DFT results

Task: estimate the DFT (r2SCAN) result for Sc2Mg4Ga3 [Amm2].
Answer: calculated energy gap 0.0 eV

Task: estimate the hybrid DFT (HSE06) result for orthorhombic LiCaP [Pnma, no. 62].
Answer: formation energy -1.1 eV per atom

Q: What does hybrid DFT (HSE06) give for La2SnI2 [R-3m]?
A: The calculated smallest valence-to-conduction band separation at the same k-point is 0.67 eV.

Task: estimate the DFT-PBE result for orthorhombic barium monogermanide [P2₁2₁2₁, no. 19].
Answer: atomic volume 33 Å³ per atom
In the lab, BaGe (Cmcm) shows a volume of 32.45 Å³/atom (diffraction).